Computed values

Experimentally, Ni (Fm-3m) has a C12 of 147.3 GPa (cubic, single crystal, 298 K), a C44 of 124.2 GPa (single crystal, 300 K) and an ordered moment of 0.6 μB (for Ni, reduced to saturation at 0 K). PBEsol predicts that Ni (space group Fm-3m) has a c<sub>12</sub> of 182.7 GPa, a c<sub>44</sub> of 146.0 GPa and a maximum local spin moment of 0.591 μB.
Experiment gives Co (Fm-3m) a C12 of 160 GPa (298 K) and a C44 of 92 GPa (298 K). Experiment gives Co (cubic close-packed (fcc), nanocrystalline, Fm-3m) an ordered moment of 1.8 μB (film, 21.6 nm, for Co, 300 K, SQUID magnetometry). PBE gives fcc Co a c<sub>12</sub> of 172.8 GPa, a c<sub>44</sub> of 149.7 GPa and a maximum local spin moment of 1.755 μB.